DFT results

When the perovskite calcium zirconium sulfide (010) surface (Pnma, no. 62) is calculated with HSE06, as a correction to r2SCAN+rVV10 (remark: from the mean of two faces 1.5 eV apart; about 0.9 eV more on a face of like energy), the HSE06 ionisation potential (IP) is 6.00 eV and the electron affinity (EA) from the HSE06 hybrid functional is 3.98 eV.
We ran r2SCAN meta-GGA on N5OZr6 (Cmc21, no. 36) and found that its volume per atom is 12.1 Å³/atom.
We ran a learned potential, on slabs that it relaxed and DFT didn't on MnP-type cobalt monoarsenide and found that its area-weighted surface energy of the Wulff shape (MLIP-relaxed slabs, no DFT relaxation) is 1.37 J m-2, its area fraction of the dominant facet family in the Wulff shape (MLIP-relaxed slabs, no DFT relaxation) is 31.9 %, its equilibrium crystal shape (ECS) flatness (slabs relaxed by ML potential, not DFT) is 1.09, its elongation of the equilibrium crystal shape from slabs relaxed with a machine-learned potential rather than DFT is 1.01 and its Wulff shape sphericity (MLIP-relaxed slabs, no DFT relaxation) is 0.94.
We ran r2SCAN+rVV10 on Tl2GeO3 (Cmc21) and found that its E_form is -1.35 eV/atom.
We ran derived from HSE06, and from the study of doping limits (r2SCAN, against HSE06's band edges) on AgInTe4Zn2 (I-42m, no. 121) and found that its width of the Fermi-level window between the doping limits is 0.85 eV.
We ran DFT (PBEsol) on the Nb14S5 (100) surface (Pnma, no. 62) and found that its vacuum work function is 4.28 eV.
When BFN (Fm-3m, no. 225) is calculated with r2SCANh, the site magnetic moment (max.) is 4.04 μB, the saturation magnetisation μ_0M_s is 0.00 T and the ferromagnetic stabilization energy relative to the lowest competing magnetic order is -22 meV per magnetic atom.
We ran r2SCAN meta-GGA on the Hg5PdPr (112) surface (P4/mmm, no. 123) and found that its r2SCAN energy change on adsorption of H2S without dissociation is -0.61 eV.
When InPSr (P4/nmm, no. 129) is calculated with rev-vdW-DF2, the volume per atom is 28.6 Å³/atom.
When the Au2BaBi2Sr (01-12) surface (P-3m1, no. 164) is calculated with r2SCAN+rVV10, the surface energy is 0.69 J m-2.
We ran r2SCAN meta-GGA on Hf3P2 (Pnma, no. 62) and found that its elongation of the equilibrium crystal shape is 1.07, its degree of flatness of the equilibrium particle shape is 1.017, its Wulff area fraction of the main facet family is 26 %, its Wulff-shape surface energy Σγ_hkl A_hkl/ΣA_hkl is 1.82 J m-2, its formation energy of a 5-nanometer particle is -1.004 eV/atom and its sphericity (Wulff construction) is 0.95.
When As4BeSn2Zn (I-4, no. 82) is calculated with r2SCAN+rVV10, the γ (most stable face and termination) is 0.82 J m-2.
When AlNb8Rh23 (P4/mmm, no. 123) is calculated with r2SCAN meta-GGA, the volume per atom is 14.5 Å³/atom.
We ran DFT (PBEsol) on CGe2Sc4 (I4/mmm, no. 139) and found that its volume per atom is 18.5 Å³/atom.
When Hf2MgO5 (Cmcm, no. 63) is calculated with HSE06 hybrid DFT, the calculated minimum direct band gap is 6.44 eV, the crystallographic density D_x is 7.22 g/cm³ and the formation energy with respect to competing phases is 25 meV/atom.
When Cu2PrPt3 (P6/mmm, no. 191) is calculated with RPBE, the RPBE E_ad(CO) is -1.58 eV.
When Ni3P-type GeTa3 is calculated with r2SCAN meta-GGA, the crystallographic density D_x is 14.79 g/cm³, the formation energy with respect to competing phases is 19 meV/atom, the atomisation energy per atom is 7.25 eV/atom and the DOS(E_F) is 0.61 per eV per atom. In experiments on GeTa3 (I-4), the density is 14.83 g/cm³ (Fe3P type, X-ray density, X-ray powder diffraction).
When GeRh3Y2 (R-3m, no. 166) is calculated with r2SCAN meta-GGA, the E_form is -0.93 eV/atom.
When ordered W0.5Mo0.5 (Cmmm, no. 65) is calculated with DFT (PBEsol), the crystallographic density D_x is 14.97 g/cm³, the formation energy with respect to competing phases is 8 meV/atom and the DOS(E_F) is 0.50 per eV per atom.
When the (10-12) surface of C14 YOs2 (P63/mmc) is calculated with r2SCAN+rVV10, the vacuum work function is 3.60 eV.
When β-zinc diphosphide (P21/c, no. 14) is calculated with HSE06 hybrid DFT, the magnetic moment is 0.00 μB/atom.
We ran r2SCAN meta-GGA on a N interstitial (N_i) in GaMn4Ni15 (P4/mmm, no. 123) and found that its N binding energy (one added atom) is -0.34 eV, its volume occupied by a single inserted N atom is 7.0 Å³ and its ΔM_tot of the cell on adding one N atom is -1.15 μB.
We ran r2SCAN meta-GGA on the BiPd12Y3 (001) surface (P4/mmm, no. 123) and found that its vacuum work function is 4.20 eV.
We ran r2SCAN meta-GGA on CaCu3Mn2O12Ru2 (C2/m, no. 12) and found that its calculated energy gap is 0.00 eV.
When the (131) surface of La4CoO8 (Cmmm) is calculated with r2SCAN meta-GGA, the ionisation energy is 5.20 eV.
We ran r2SCAN+rVV10 on Hg3Te4Tl2 (C2/c, no. 15) and found that its calculated energy gap is 0.95 eV. In experiments on it, the optical gap is 0.9 eV (at an unstated temperature).
We ran r2SCAN meta-GGA on EuNiN (Pnma) and found that its E_form is -0.81 eV/atom.
We ran DFT-LDA on the Cu3Au-type Pd3Sn (110) surface and found that its surface energy is 1.86 J m-2.
When As3Bi4Te (Pm, no. 6) is calculated with r2SCAN+rVV10, the magnetic moment is 0.00 μB/atom.
We ran r2SCAN meta-GGA on a neutral Cu vacancy (V_Cu) in chalcopyrite copper gallium ditelluride (in the copper-rich limit) and found that its E_form is 0.17 eV.
When the Pd4SbSi (210) surface (Pnma, no. 62) is calculated with r2SCAN meta-GGA, the surface energy is 1.03 J m-2.
When Al2Se2Te (R-3m, no. 166) is calculated with r2SCAN+rVV10, the crystallographic density D_x is 4.83 g/cm³, the atomisation energy per atom is 3.81 eV/atom and the DOS(E_F) is 0.151 per eV per atom.